Relaxed structures from a DFT study of interstitial C in Bi2Se3 (R-3m)

They can include metastable forms and reference structures, such as a clean host or a free molecule. Learned potentials proposed many of the starting structures, and made any amorphous part.

A periodic cell (Bi38CSe57, charge +4), relaxed in r2SCAN+rVV10:
96
Lattice="-4.1447 9.5717 -9.76 -14.5063 3.5894 0 -4.1447 11.9646 9.76" pbc="T T T"
Se -18.635 13.165 -9.677
Bi -6.212 8.375 -7.771
Bi -12.475 11.919 -7.777
Bi -16.58 11.959 -7.78
Bi -8.25 11.93 -7.745
Se -12.429 14.326 -6.278
Se -8.287 14.342 -6.267
Se -4.142 7.19 -6.229
Se -14.509 10.76 -6.21
Se -10.356 10.791 -6.21
Se -6.182 10.762 -6.222
Se -16.572 14.354 -6.237
Se -10.385 5.961 -3.459
Se -6.23 5.952 -3.473
Se -16.566 9.549 -3.483
Se -12.452 9.566 -3.47
Se -8.304 9.57 -3.48
Se -4.14 9.569 -3.489
Se -14.508 13.186 -3.495
Se -10.385 13.185 -3.482
Se -6.213 13.185 -3.494
Se -16.533 16.789 -3.489
Se -12.43 16.808 -3.469
Se -8.303 16.811 -3.461
Bi -8.308 4.773 -1.959
Bi -4.122 4.771 -1.986
Bi -10.38 8.36 -1.954
Bi -6.217 8.39 -1.966
Bi -16.564 11.941 -1.961
Bi -12.449 11.961 -1.975
Bi -8.275 11.969 -1.972
Bi -18.685 15.542 -1.966
Bi -14.524 15.59 -2.022
Bi -10.357 15.595 -1.986
Bi -6.213 15.598 -1.971
Bi -16.584 19.218 -1.962
Bi -12.438 4.782 -1.866
Bi -14.498 8.372 -1.876
Bi -8.221 19.142 -1.764
Bi -12.405 19.171 -1.781
Se -6.206 10.789 -0.078
Se -10.352 3.571 0.045
Se -12.431 7.194 0.03
Se -8.296 7.177 0.01
Se -4.127 7.155 -0.01
Se -14.522 10.789 0.006
Se -10.386 10.781 -0.014
Se -16.552 14.35 -0.014
Se -8.305 14.398 -0.011
Se -18.644 17.986 -0.016
Se -16.567 21.536 0.031
Se -2.075 3.621 0.06
Se -6.208 3.692 0.127
Se -12.354 14.33 0.11
Se -14.593 17.902 0.131
Se -10.414 17.93 0.06
Se -20.692 21.513 0.059
Se -12.467 21.541 0.074
Bi -3.982 9.467 1.625
Bi -6.225 13.397 1.628
Bi -8.498 9.464 1.659
Bi -10.544 13.256 1.847
Bi -6.23 5.785 1.885
Bi -10.408 5.937 1.944
Bi -12.509 9.567 1.923
Bi -16.412 16.858 1.901
Bi -14.501 5.982 1.973
Bi -16.559 9.544 1.951
Bi -14.533 13.152 1.965
Bi -8.304 16.804 1.97
Bi -18.626 20.379 1.971
Bi -14.491 20.406 2.026
Bi -12.411 16.799 2.055
Se -10.374 8.387 3.415
Se -16.617 11.977 3.446
Se -6.226 15.554 3.432
Se -14.5 8.386 3.52
Se -6.228 8.916 3.537
C -6.223 10.789 3.498
Se -4.603 11.712 3.532
Se -12.453 11.992 3.473
Se -10.363 15.542 3.51
Se -14.526 15.562 3.518
Se -16.562 19.14 3.523
Se -7.839 11.717 3.551
Se -12.424 19.175 3.565
Se -14.491 10.806 6.288
Se -10.333 10.839 6.31
Se -8.267 14.318 6.328
Se -12.436 14.353 6.323
Se -16.614 14.355 6.36
Se -18.671 17.92 6.359
Se -6.228 10.768 6.579
Bi -10.348 13.134 7.846
Bi -14.501 13.192 7.896
Bi -6.191 13.228 7.992

A periodic cell (Bi20CSe30, atomic moments summing to 1.3 μB), relaxed in r2SCAN+rVV10 with forces of up to 0.12 eV/Å left:
51
Lattice="-10.3616 3.5894 0 -4.1447 -4.7858 -9.76 -6.217 -5.9823 9.76" pbc="T T T"
Bi -12.442 -2.447 -7.858
Bi -8.331 -2.392 -7.851
Se -14.484 -3.631 -6.305
Se -10.376 -3.623 -6.301
Se -6.262 -3.6 -6.299
Se -12.493 -0.056 -6.303
Se -16.61 -4.833 -3.524
Se -12.472 -4.819 -3.542
Se -8.328 -4.836 -3.52
Se -6.228 -1.276 -3.527
Se -14.565 -1.23 -3.529
Se -10.377 -1.247 -3.524
Bi -14.534 -6.02 -1.973
Bi -6.244 -6.017 -1.973
Bi -12.459 -2.441 -1.977
Bi -8.303 -2.435 -1.964
Bi -4.175 -2.44 -1.98
Bi -10.353 1.154 -1.984
Bi -18.665 -6.03 -1.95
Bi -10.414 -5.962 -1.95
Se -16.594 -7.271 -0.099
Se -8.367 -7.252 -0.096
Se -10.441 -3.575 -0.076
Se -10.352 3.552 -0.051
Se -12.471 -7.208 -0.024
Se -14.541 -3.61 -0.03
Se -6.211 -3.642 -0.023
Se -8.257 -0.054 -0.038
Se -12.402 -0.042 0.004
Se -4.124 -0.036 -0.001
Bi -8.35 -4.931 1.828
Bi -16.719 -4.817 1.839
Bi -14.353 -1.152 1.836
Bi -10.419 -8.426 1.907
Bi -12.478 -4.817 1.892
Bi -10.27 -1.272 1.909
Bi -6.202 -1.256 1.902
Bi -2.03 -1.197 1.893
C -6.74 -6.312 2.766
Se -10.417 -6.034 3.446
Se -14.573 -5.937 3.44
Se -12.345 -2.398 3.431
Se -4.064 -2.374 3.43
Se -8.227 -2.516 3.454
Se -15.997 -2.097 4.042
Se -8.283 -7.225 6.234
Se -10.364 -3.642 6.239
Se -14.456 -3.705 6.281
Se -6.254 -3.569 6.303
Bi -12.395 -4.854 7.836
Bi -8.311 -4.824 7.819

A periodic cell (Bi38CSe57, charge -2), relaxed in r2SCAN+rVV10:
96
Lattice="-4.1447 9.5717 -9.76 -14.5063 3.5894 0 -4.1447 11.9646 9.76" pbc="T T T"
Bi -16.584 11.94 -7.895
Bi -12.462 11.958 -7.892
Bi -8.296 11.963 -7.876
Se -4.162 7.153 -6.355
Se -16.577 14.333 -6.376
Se -14.503 10.755 -6.35
Se -10.38 10.772 -6.343
Se -6.208 10.759 -6.347
Se -8.294 14.349 -6.331
Se -12.469 14.363 -6.346
Se -6.223 5.756 -3.609
Se -8.346 9.535 -3.614
Se -4.095 9.543 -3.585
Se -6.214 13.207 -3.588
Se -10.559 13.264 -3.606
Se -16.421 16.821 -3.621
Se -10.358 5.966 -3.494
Se -16.592 9.595 -3.473
Se -12.444 9.575 -3.483
Se -14.529 13.157 -3.464
Se -8.276 16.716 -3.479
Se -12.428 16.755 -3.451
Bi -6.208 8.258 -2.144
Bi -8.395 12.019 -2.145
Bi -18.546 15.599 -2.103
Bi -10.329 8.391 -1.96
Bi -8.28 19.107 -1.951
Bi -8.278 4.78 -1.947
Bi -4.149 4.784 -1.942
Bi -14.509 8.387 -1.942
Bi -16.599 11.97 -1.914
Bi -12.434 11.976 -1.935
Bi -10.366 15.53 -1.919
Bi -6.199 15.503 -1.938
Bi -14.517 15.56 -1.945
Bi -16.567 19.108 -1.933
Bi -12.411 19.136 -1.916
Se -6.225 10.759 -0.727
Se -12.436 7.171 -0.059
Se -8.236 7.224 -0.073
Se -4.232 7.239 -0.052
Se -10.281 10.76 -0.072
Se -8.251 14.246 -0.063
Se -10.38 3.562 -0.049
Se -6.216 3.595 -0.02
Se -2.077 3.557 -0.043
Se -14.522 10.762 -0.036
Se -12.418 14.343 -0.024
Se -16.657 14.381 -0.029
Se -18.663 17.852 -0.027
Se -14.499 17.924 0.008
Se -10.36 17.94 -0.029
Se -20.729 21.496 -0.026
Se -16.556 21.526 -0.021
Se -12.434 21.537 -0.026
C -6.227 10.745 1.171
Bi -14.518 5.964 1.847
Bi -10.375 6.042 1.907
Bi -6.232 5.99 1.899
Bi -12.384 9.517 1.921
Bi -16.582 9.624 1.916
Bi -14.573 13.089 1.932
Bi -10.349 13.12 1.874
Bi -16.602 16.714 1.917
Bi -12.434 16.706 1.887
Bi -8.232 16.685 1.929
Bi -18.722 20.274 1.938
Bi -14.526 20.322 1.892
Bi -10.375 20.307 1.876
Bi -8.114 9.652 1.973
Bi -4.341 9.663 1.972
Bi -6.229 12.915 1.985
Se -14.518 8.349 3.381
Se -12.422 11.947 3.407
Se -14.496 15.52 3.437
Se -10.351 15.495 3.42
Se -16.577 19.133 3.447
Se -12.424 19.112 3.428
Se -10.501 8.286 3.539
Se -6.213 8.271 3.588
Se -16.409 11.837 3.552
Se -8.368 11.977 3.584
Se -18.579 15.576 3.602
Se -6.214 15.733 3.559
Se -14.475 10.72 6.29
Se -6.215 10.744 6.274
Se -10.362 10.765 6.307
Se -16.56 14.314 6.273
Se -12.448 14.328 6.281
Se -8.275 14.347 6.289
Se -18.651 17.954 6.266
Bi -14.487 13.129 7.832
Bi -10.366 13.146 7.831
Bi -6.203 13.167 7.813
Bi -16.563 16.734 7.8
Se -4.141 11.935 9.717

A periodic cell (Bi20CSe30, charge -2), relaxed in r2SCAN+rVV10 with forces of up to 0.11 eV/Å left:
51
Lattice="-10.3616 3.5894 0 -4.1447 -4.7858 -9.76 -6.217 -5.9823 9.76" pbc="T T T"
Bi -8.123 -2.379 -7.999
Bi -12.329 -2.402 -7.883
Bi -6.185 -5.716 -7.566
C -6.171 -3.313 -7.23
Se -10.248 -3.583 -6.351
Se -12.51 0 -6.358
Se -14.32 -3.594 -6.329
Se -6.234 -4.043 -5.447
Se -16.593 -4.741 -3.605
Se -8.387 -4.819 -3.487
Se -12.394 -4.728 -3.508
Se -6.225 -1.255 -3.53
Se -14.348 -1.244 -3.456
Se -10.375 -1.213 -3.518
Bi -14.537 -5.941 -2.052
Bi -18.655 -6.013 -1.996
Bi -10.39 -5.988 -1.95
Bi -6.237 -6.012 -1.957
Bi -8.314 -2.399 -1.974
Bi -10.355 1.214 -1.958
Bi -12.398 -2.361 -1.876
Bi -4.118 -2.41 -1.946
Se -16.62 -7.129 -0.196
Se -12.483 -7.102 -0.122
Se -8.185 -7.145 -0.144
Se -14.536 -3.625 -0.064
Se -8.312 -0.009 -0.075
Se -4.199 -0.044 -0.062
Se -10.308 -3.631 0.024
Se -6.229 -3.598 -0.049
Se -12.433 0.096 -0.001
Bi -10.459 -8.346 1.775
Bi -16.605 -4.822 1.866
Bi -8.317 -4.807 1.889
Bi -12.453 -4.747 1.909
Bi -14.53 -1.166 1.862
Bi -10.352 -1.151 1.871
Bi -6.218 -1.194 1.885
Se -14.494 -5.976 3.421
Se -10.406 -5.981 3.434
Se -6.199 -6.027 3.412
Se -4.299 -2.451 3.446
Se -8.326 -2.397 3.414
Se -12.44 -2.334 3.436
Se -8.299 -7.176 6.227
Se -14.521 -3.62 6.207
Se -10.368 -3.624 6.217
Se -6.304 -3.59 6.23
Bi -12.412 -4.802 7.778
Bi -8.286 -4.796 7.795
Se -16.515 -2.405 9.657

A periodic cell (Bi20CSe30, charge -1, atomic moments summing to 0.5 μB), relaxed in r2SCAN+rVV10 with forces of up to 0.19 eV/Å left:
51
Lattice="-10.3616 3.5894 0 -4.1447 -4.7858 -9.76 -6.217 -5.9823 9.76" pbc="T T T"
Bi -12.379 -2.374 -7.861
Bi -8.247 -2.51 -7.809
Se -10.368 -3.702 -6.333
Se -6.14 -3.708 -6.328
Se -14.477 -3.617 -6.322
Se -12.351 0.01 -6.317
Se -8.326 -4.76 -3.566
Se -14.522 -1.178 -3.553
Se -16.592 -4.833 -3.523
Se -12.505 -4.793 -3.544
Se -10.412 -1.227 -3.52
Se -6.088 -1.213 -3.45
Bi -14.493 -5.971 -1.957
Bi -10.367 -5.985 -1.968
Bi -6.257 -5.964 -2.029
Bi -12.454 -2.395 -1.99
Bi -10.371 1.173 -1.968
Bi -18.632 -6.009 -1.947
Bi -8.304 -2.399 -1.947
Bi -4.118 -2.426 -1.932
Se -8.39 -7.13 -0.15
Se -10.288 -3.542 -0.158
Se -6.248 -3.644 -0.061
Se -14.544 -3.507 -0.106
Se -16.553 -7.193 0.014
Se -12.434 -7.185 -0.015
Se -12.402 -0.078 -0.012
Se -8.277 -0.007 -0.038
Se -4.129 -0.023 0.009
Se -10.346 3.56 -0.03
Bi -16.49 -4.678 1.845
Bi -12.519 -4.682 1.805
Bi -10.309 -8.382 1.915
Bi -8.356 -4.811 1.884
Bi -6.242 -1.262 1.87
Bi -2.021 -1.262 1.878
Bi -14.519 -1.164 1.91
Bi -10.365 -1.21 1.887
C -14.497 -5.331 2.743
Se -10.438 -5.982 3.429
Se -8.303 -2.43 3.444
Se -4.137 -2.375 3.449
Se -6.235 -5.922 3.455
Se -12.442 -2.351 3.453
Se -14.441 -6.638 4.04
Se -14.496 -3.651 6.243
Se -8.291 -7.188 6.256
Se -10.346 -3.594 6.26
Se -6.205 -3.635 6.25
Bi -12.407 -4.792 7.833
Bi -8.271 -4.778 7.813

A periodic cell (Bi20CSe30, charge -1, atomic moments summing to 0.6 μB), relaxed in r2SCAN+rVV10 with forces of up to 0.16 eV/Å left:
51
Lattice="-10.3616 3.5894 0 -4.1447 -4.7858 -9.76 -6.217 -5.9823 9.76" pbc="T T T"
Se -4.238 -4.82 -9.613
Bi -12.411 -2.367 -7.848
Bi -8.343 -2.398 -7.791
Se -14.466 -3.549 -6.317
Se -6.272 -3.59 -6.217
Se -10.386 -3.514 -6.218
Se -12.418 0.013 -6.237
Se -15.978 -5.158 -3.973
Se -8.366 -4.745 -3.501
Se -14.566 -1.267 -3.477
Se -6.247 -1.197 -3.463
Se -12.354 -4.804 -3.435
Se -10.376 -1.148 -3.446
C -17.225 -4.421 -2.833
Bi -14.401 -6.066 -1.877
Bi -10.366 -5.975 -1.91
Bi -6.384 -5.99 -1.892
Bi -18.737 -5.847 -1.877
Bi -12.486 -2.379 -1.909
Bi -8.325 -2.368 -1.924
Bi -4.203 -2.441 -1.917
Bi -10.343 1.25 -1.916
Se -12.398 -7.252 0.007
Se -16.555 -7.134 -0.021
Se -14.541 -3.608 -0.042
Se -10.369 -3.581 0.006
Se -12.461 0.018 -0.006
Se -8.283 0.029 0.017
Se -4.194 -0.016 0.037
Se -8.34 -7.144 0.144
Se -6.276 -3.476 0.133
Bi -12.477 -4.81 1.881
Bi -14.551 -1.186 1.921
Bi -10.372 -1.182 1.896
Bi -2.075 -1.183 1.945
Bi -10.398 -8.391 2.018
Bi -16.606 -4.772 1.953
Bi -8.337 -4.76 1.992
Bi -6.211 -1.215 1.982
Se -12.457 -2.445 3.396
Se -14.508 -5.958 3.492
Se -10.419 -5.955 3.519
Se -6.23 -5.965 3.512
Se -4.183 -2.444 3.544
Se -8.362 -2.342 3.521
Se -8.332 -7.231 6.298
Se -10.31 -3.685 6.324
Se -6.31 -3.59 6.288
Se -14.486 -3.513 6.285
Bi -8.3 -4.854 7.878
Bi -12.455 -4.745 7.853

A periodic cell (Bi20CSe30, charge -1, atomic moments summing to 0.7 μB), relaxed in r2SCAN+rVV10 with forces of up to 0.17 eV/Å left:
51
Lattice="-10.3616 3.5894 0 -4.1447 -4.7858 -9.76 -6.217 -5.9823 9.76" pbc="T T T"
Bi -12.458 -2.376 -7.811
Bi -8.276 -2.331 -7.773
Se -14.556 -3.553 -6.288
Se -10.369 -3.558 -6.289
Se -6.314 -3.605 -6.206
Se -12.464 -0.069 -6.085
Se -16.558 -4.81 -3.515
Se -12.676 -4.653 -3.536
Se -8.31 -4.725 -3.533
Se -14.414 -1.088 -3.504
Se -10.402 -1.21 -3.378
Se -6.233 -1.214 -3.395
Bi -18.674 -6.105 -2.071
Bi -10.524 -5.87 -2.093
Bi -6.134 -5.903 -2.062
Bi -14.557 -5.947 -1.865
Bi -8.319 -2.417 -1.857
Bi -10.404 1.195 -1.854
Bi -12.481 -2.382 -1.833
Bi -4.174 -2.366 -1.814
Se -8.37 -7.161 -0.649
Se -10.328 -10.658 0.026
Se -16.682 -7.101 0.014
Se -12.362 -7.13 0.02
Se -6.268 -3.679 0.039
Se -10.374 -3.649 0.014
Se -4.17 0.038 0.018
Se -14.63 -3.576 0.059
Se -12.478 0.002 0.064
Se -8.315 0.012 0.051
C -8.324 -7.168 1.218
Bi -2.108 -1.136 1.945
Bi -12.507 -4.804 2.005
Bi -14.541 -1.195 1.984
Bi -10.348 -1.213 1.999
Bi -6.275 -1.209 1.98
Bi -10.251 -8.293 2.097
Bi -8.364 -4.958 2.058
Bi -16.789 -4.72 2.063
Se -12.451 -2.376 3.529
Se -4.148 -2.348 3.505
Se -14.407 -6.046 3.603
Se -6.205 -5.924 3.641
Se -8.292 -2.185 3.617
Se -10.469 -5.932 3.665
Se -14.567 -3.811 6.218
Se -6.302 -3.604 6.235
Se -10.397 -3.576 6.344
Se -8.326 -7.177 6.36
Bi -12.471 -4.788 7.876
Bi -8.31 -4.751 7.892

A periodic cell (Bi20CSe30, charge +1, atomic moments summing to 0.7 μB), relaxed in r2SCAN+rVV10 with forces of up to 0.30 eV/Å left:
51
Lattice="-10.3616 3.5894 0 -4.1447 -4.7858 -9.76 -6.217 -5.9823 9.76" pbc="T T T"
Bi -12.439 -2.419 -7.823
Bi -8.303 -2.426 -7.784
Se -6.209 -3.603 -6.252
Se -12.43 -0.022 -6.26
Se -14.494 -3.6 -6.238
Se -10.367 -3.59 -6.241
Se -16.617 -4.804 -3.489
Se -12.433 -4.808 -3.474
Se -8.254 -4.796 -3.486
Se -10.329 -1.275 -3.471
Se -14.484 -1.239 -3.457
Se -6.135 -1.238 -3.453
C -2.064 -1.873 -2.92
Bi -18.691 -6.031 -1.917
Bi -6.218 -6.009 -1.919
Bi -14.563 -5.935 -1.935
Bi -10.318 -5.942 -1.923
Bi -12.414 -2.449 -1.903
Bi -8.222 -2.413 -1.912
Bi -10.371 1.045 -1.883
Bi -4.103 -2.508 -1.821
Se -16.582 -7.195 0.013
Se -12.435 -7.169 -0.004
Se -8.284 -7.2 0.009
Se -14.506 -3.584 0.034
Se -10.335 -3.602 0.032
Se -4.136 -0.017 0.01
Se -10.386 3.558 -0.009
Se -6.214 -3.645 0.079
Se -12.412 -0.07 0.07
Se -8.246 -0.056 0.06
Bi -10.348 -8.438 1.931
Bi -16.572 -4.832 1.928
Bi -8.266 -4.812 1.915
Bi -12.465 -4.719 1.974
Bi -14.478 -1.192 1.959
Bi -10.318 -1.224 1.991
Bi -6.198 -1.22 1.977
Bi -2.072 -1.225 1.977
Se -10.402 -6.005 3.445
Se -14.495 -5.99 3.504
Se -6.162 -6.001 3.471
Se -8.252 -2.418 3.523
Se -4.12 -2.404 3.544
Se -12.415 -2.412 3.552
Se -8.317 -6.566 5.654
Se -14.574 -3.656 6.293
Se -10.378 -3.551 6.336
Se -6.25 -3.567 6.338
Bi -12.444 -4.814 7.84
Bi -8.321 -4.556 8.043

A periodic cell (Bi38CSe57, charge +3, atomic moments summing to 0.6 μB), relaxed in r2SCAN+rVV10 with forces of up to 0.14 eV/Å left:
96
Lattice="-4.1447 9.5717 -9.76 -14.5063 3.5894 0 -4.1447 11.9646 9.76" pbc="T T T"
Bi -6.115 8.383 -7.82
Bi -16.59 11.993 -7.829
Bi -12.438 11.966 -7.835
Bi -8.248 12.012 -7.772
Se -4.118 7.176 -6.271
Se -14.523 10.784 -6.305
Se -10.297 10.818 -6.271
Se -6.183 10.757 -6.269
Se -12.424 14.343 -6.273
Se -16.562 14.363 -6.263
Se -8.279 14.37 -6.248
C -13.039 7.557 -4.491
Se -12.478 9.176 -3.7
Se -6.196 5.976 -3.474
Se -4.139 9.584 -3.47
Se -6.223 13.16 -3.466
Se -12.45 16.739 -3.482
Se -16.61 16.779 -3.474
Se -8.275 16.783 -3.475
Se -10.259 5.932 -3.432
Se -16.549 9.592 -3.416
Se -8.268 9.557 -3.45
Se -14.517 13.228 -3.433
Se -10.367 13.2 -3.437
Bi -12.301 4.782 -1.886
Bi -8.2 4.757 -1.891
Bi -4.155 4.789 -1.911
Bi -10.257 8.307 -1.883
Bi -6.18 8.376 -1.917
Bi -16.595 11.959 -1.947
Bi -8.291 11.96 -1.901
Bi -6.213 15.547 -1.927
Bi -18.674 15.575 -1.926
Bi -14.55 15.625 -1.94
Bi -10.307 15.616 -1.933
Bi -12.489 19.075 -1.936
Bi -16.599 19.157 -1.909
Bi -8.301 19.187 -1.925
Bi -12.424 12.184 -1.822
Bi -14.557 8.459 -1.682
Se -12.447 14.291 -0.071
Se -14.503 3.618 -0.013
Se -10.342 3.593 0.01
Se -6.172 3.562 0.029
Se -2.038 3.567 -0.03
Se -12.413 7.183 0.028
Se -8.276 7.169 -0.001
Se -4.135 7.153 0.005
Se -14.493 10.789 0.016
Se -10.375 10.758 -0.013
Se -6.218 10.764 0.005
Se -8.299 14.357 0.008
Se -18.653 17.95 0.019
Se -14.521 17.999 0.05
Se -10.378 17.953 0.005
Se -16.552 21.524 0.04
Se -12.415 21.541 -0.008
Se -20.758 21.553 -0.001
Se -16.578 14.377 0.063
Bi -18.824 20.409 1.846
Bi -6.226 5.956 1.942
Bi -4.21 9.504 1.93
Bi -8.308 9.574 1.927
Bi -10.355 13.129 1.942
Bi -6.24 13.154 1.909
Bi -16.638 16.53 1.854
Bi -8.349 16.732 1.926
Bi -12.448 16.807 1.95
Bi -14.412 20.433 1.943
Bi -14.473 5.989 1.958
Bi -10.355 5.983 1.961
Bi -16.576 9.574 1.965
Bi -12.413 9.554 1.96
Bi -14.503 13.118 2.018
Se -14.495 8.378 3.49
Se -10.345 8.375 3.496
Se -6.248 8.352 3.484
Se -16.592 11.938 3.5
Se -12.409 11.948 3.511
Se -8.293 11.962 3.477
Se -18.677 15.487 3.459
Se -14.504 15.523 3.469
Se -10.39 15.542 3.468
Se -6.25 15.569 3.456
Se -16.67 19.185 3.484
Se -12.394 19.15 3.471
Se -18.323 18.259 6.089
Se -14.517 10.77 6.298
Se -10.383 10.757 6.292
Se -6.266 10.774 6.316
Se -12.449 14.348 6.283
Se -8.306 14.327 6.322
Se -16.563 14.368 6.318
Bi -14.502 13.149 7.843
Bi -10.433 13.149 7.819
Bi -6.408 13.055 7.941

A periodic cell (Bi20CSe30, charge +3, atomic moments summing to 0.6 μB), relaxed in r2SCAN+rVV10 with forces of up to 0.22 eV/Å left:
51
Lattice="-10.3616 3.5894 0 -4.1447 -4.7858 -9.76 -6.217 -5.9823 9.76" pbc="T T T"
Bi -12.438 -2.488 -7.858
Bi -8.301 -2.42 -7.83
Se -14.484 -3.568 -6.251
Se -10.362 -3.598 -6.269
Se -6.188 -3.544 -6.287
Se -16.604 -4.811 -3.529
Se -12.444 -4.792 -3.522
Se -8.274 -4.792 -3.531
Se -14.526 -1.229 -3.501
Se -10.34 -1.221 -3.515
Se -6.244 -1.211 -3.507
Bi -18.663 -5.969 -1.95
Bi -14.526 -5.977 -2.004
Bi -10.372 -5.974 -1.957
Bi -6.257 -6.001 -1.995
Bi -12.437 -2.399 -1.997
Bi -8.299 -2.423 -1.972
Bi -4.258 -2.433 -1.92
Bi -10.246 1.153 -1.942
Se -16.598 -7.187 -0.008
Se -12.441 -7.202 -0.046
Se -8.287 -7.176 -0.049
Se -10.363 -3.576 0.035
Se -6.163 -3.594 -0.04
Se -4.143 -0.025 -0.011
Se -8.329 0.08 0.04
Se -10.365 3.573 -0.002
Se -14.421 -3.629 0.078
Se -12.513 -0.064 0.098
Bi -10.416 -8.427 1.773
Bi -16.554 -4.834 1.789
Bi -8.289 -4.707 1.802
Bi -12.532 -4.722 1.902
Bi -14.391 -1.093 1.901
Bi -10.334 -1.209 1.997
Bi -6.151 -1.196 1.972
Bi -2.037 -1.159 1.955
Se -14.539 -5.963 3.433
Se -12.449 -2.403 3.493
Se -8.258 -2.416 3.484
Se -4.112 -2.371 3.513
Se -9.964 -6.176 3.611
Se -6.59 -6.207 3.635
Se -18.657 -5.55 3.629
C -8.279 -7.163 4.181
Se -8.289 -7.2 6.229
Se -10.374 -3.589 6.237
Se -14.504 -3.639 6.28
Se -6.228 -3.562 6.255
Bi -12.379 -4.797 7.831
Bi -8.294 -4.674 7.824

A periodic cell (Bi20CSe30, charge +3, atomic moments summing to 0.6 μB), relaxed in r2SCAN+rVV10:
51
Lattice="-10.3616 3.5894 0 -4.1447 -4.7858 -9.76 -6.217 -5.9823 9.76" pbc="T T T"
Bi -12.438 -2.433 -7.872
Bi -8.279 -2.375 -6.643
Se -14.505 -3.602 -6.349
Se -12.374 0.001 -6.334
Se -10.64 -3.777 -6.107
Se -5.933 -3.757 -6.141
Se -12.408 -4.816 -3.563
Se -16.547 -4.778 -3.546
Se -8.317 -4.842 -3.49
Se -14.466 -1.158 -3.488
Se -10.312 -1.207 -3.514
Se -6.208 -1.241 -3.547
Bi -14.474 -5.973 -2.081
Bi -18.608 -5.977 -2.006
Bi -10.315 -5.961 -2.011
Bi -12.372 -2.393 -1.953
Bi -4.114 -2.428 -2.021
Bi -6.165 -6.001 -1.889
Bi -8.275 -2.386 -1.91
Bi -10.316 1.188 -1.95
Se -14.473 -3.61 -0.077
Se -10.345 -3.623 -0.075
Se -12.386 -0.015 -0.062
Se -8.234 -0.001 -0.072
Se -8.265 -7.195 -0.049
Se -6.176 -3.592 -0.036
Se -16.123 -7.425 0.197
Se -12.819 -7.413 0.209
Se -4.111 0.489 0.198
C -14.468 -8.369 0.744
Bi -10.279 -8.411 1.919
Bi -8.255 -4.817 1.873
Bi -16.52 -4.72 1.894
Bi -12.37 -4.741 1.932
Bi -6.226 -1.256 1.94
Bi -14.463 -1.193 1.868
Bi -10.311 -1.224 1.851
Bi -2.025 -1.222 1.876
Se -10.321 -5.98 3.445
Se -6.189 -5.964 3.429
Se -12.365 -2.368 3.431
Se -8.249 -2.434 3.444
Se -4.097 -2.399 3.44
Se -14.455 -5.603 3.63
Se -8.261 -7.205 6.213
Se -6.095 -3.655 6.228
Se -14.468 -3.566 6.22
Se -10.307 -3.618 6.17
Bi -12.42 -4.807 7.677
Bi -8.234 -4.836 7.702
Se -16.53 -2.397 9.72

A periodic cell (Bi20CSe30, charge +4), relaxed in r2SCAN+rVV10:
51
Lattice="-10.3616 3.5894 0 -4.1447 -4.7858 -9.76 -6.217 -5.9823 9.76" pbc="T T T"
Bi -12.333 -2.364 -7.789
Bi -8.238 -2.363 -7.793
Se -14.457 -3.599 -6.343
Se -6.195 -3.599 -6.242
Se -10.33 -3.545 -6.247
Se -12.388 -0.012 -6.248
Se -10.355 -1.23 -3.572
Se -16.566 -4.772 -3.498
Se -12.445 -4.782 -3.491
Se -8.307 -4.817 -3.543
Se -14.514 -1.187 -3.522
Se -6.252 -1.233 -3.525
Bi -6.228 -5.963 -1.984
Bi -10.361 -5.944 -1.962
Bi -12.436 -2.382 -1.982
Bi -8.368 -2.419 -2.047
Bi -4.178 -2.38 -2.027
Bi -10.399 1.159 -2.009
Bi -18.567 -6.019 -1.944
Bi -14.51 -5.807 -1.858
Se -8.234 0.025 -0.11
Se -16.545 -7.203 -0.039
Se -8.268 -7.16 0.011
Se -14.48 -3.604 -0.026
Se -10.348 -3.594 -0.044
Se -12.425 -0.014 -0.001
Se -12.432 -7.127 0.058
Se -6.169 -3.62 0.085
Se -4.222 -0.029 0.079
Bi -10.359 -1.067 1.675
Bi -8.379 -4.971 1.848
Bi -14.698 -1.066 1.837
Bi -6.051 -1.028 1.839
Bi -12.373 -4.932 1.853
Bi -16.547 -4.822 1.922
Bi -10.337 -8.473 1.962
Bi -2.035 -1.19 1.966
Se -6.249 -5.978 3.412
Se -10.367 -6.1 3.465
Se -14.442 -5.959 3.477
Se -4.165 -2.354 3.463
Se -8.667 -2.494 3.711
Se -11.955 -2.383 3.712
C -10.319 -2.836 4.478
Se -8.283 -7.164 6.233
Se -14.541 -3.6 6.223
Se -10.332 -3.563 6.201
Se -6.168 -3.634 6.285
Bi -8.054 -4.855 7.83
Bi -12.605 -4.824 7.796
Se -6.254 -6.005 9.668

A periodic cell (Bi20CSe30, charge +4), relaxed in HSE06:
51
Lattice="-10.3616 3.5894 0 -4.1447 -4.7858 -9.76 -6.217 -5.9823 9.76" pbc="T T T"
Bi -12.379 -2.576 -7.931
Bi -8.38 -2.599 -7.921
Se -6.261 -3.59 -6.369
Se -10.369 -3.72 -6.325
Se -14.444 -3.579 -6.304
Se -11.93 0.017 -6.056
C -10.313 -0.439 -5.283
Se -10.335 -1.153 -3.566
Se -16.568 -4.822 -3.545
Se -12.463 -4.829 -3.501
Se -8.276 -4.778 -3.493
Se -6.163 -1.252 -3.45
Se -14.55 -1.211 -3.512
Bi -18.657 -5.968 -1.967
Bi -14.588 -6.004 -2.039
Bi -10.4 -5.98 -2.015
Bi -6.252 -6.024 -1.989
Bi -12.626 -2.437 -1.959
Bi -8.03 -2.474 -1.929
Bi -4.057 -2.437 -1.932
Bi -10.369 1.392 -1.855
Se -14.439 -3.556 -0.115
Se -6.259 -3.611 -0.105
Se -16.57 -7.186 -0.048
Se -8.273 -7.199 0.014
Se -12.398 -0.022 -0.042
Se -4.126 0.024 0.02
Se -12.377 -7.21 0.098
Se -10.453 -3.625 0.093
Se -8.286 0.056 0.057
Bi -16.582 -4.645 1.675
Bi -10.583 -8.237 1.827
Bi -12.252 -4.603 1.837
Bi -2.027 -1.236 1.908
Bi -8.24 -4.777 1.954
Bi -6.199 -1.306 1.954
Bi -14.402 -1.171 1.957
Bi -10.302 -1.159 1.956
Se -6.169 -5.984 3.394
Se -10.374 -5.932 3.43
Se -8.27 -2.404 3.491
Se -4.092 -2.408 3.472
Se -12.392 -2.334 3.483
Se -14.893 -6.089 3.711
Se -10.388 -3.618 6.249
Se -8.286 -7.154 6.288
Se -14.519 -3.562 6.289
Se -6.229 -3.578 6.264
Bi -8.302 -4.761 7.79
Bi -12.444 -4.736 7.805
Se -16.553 -2.414 9.719
